First-principles data

LiRuB [No. 113]
functional: r²SCAN
net magnetic moment: 0.00 μB per atom

Sr2CoO4 [No. 40]
functional: r2SCAN+U
volume: 15.5 Å³ per atom

B2 ScIr
functional: PBE
volume: 16.8 Å³ per atom
measured: volume 16.48 Å³/atom (diffraction)

USeS [No. 189]
functional: r²SCAN
size of the spin polarisation at Fermi level: 100 %

ThIn [I41/amd]
functional: r²SCAN
net magnetic moment: 0.15 μB per atom

ZrRuB [No. 189]
functional: r²SCAN
net magnetic moment: 0.00 μB per atom

antifluorite Na2Se
functional: HSE06
net magnetic moment: 0.00 μB per atom

CsCu2NbSe4 [Ama2]
functional: PBE
density: 4.73 g/cm³
energy above competing phases: -16 meV/atom
cohesive energy: 3.94 eV/atom

Na5Ni2Sn5As6 [No. 156]
functional: PBEsol
net magnetic moment: 0.00 μB per atom

LaUS3 [No. 62]
functional: r²SCAN
formation energy: -2.23 eV per atom

K2Cu2TeO6 [No. 12]
functional: r²SCAN
spin polarisation of a current along its best direction: 0.0 %
largest altermagnetic splitting: 0.00 eV
mean altermagnetic splitting: 0.000 eV

Pb4Cu3TcO12 [R3]
functional: r²SCAN
net magnetic moment: 0.00 μB per atom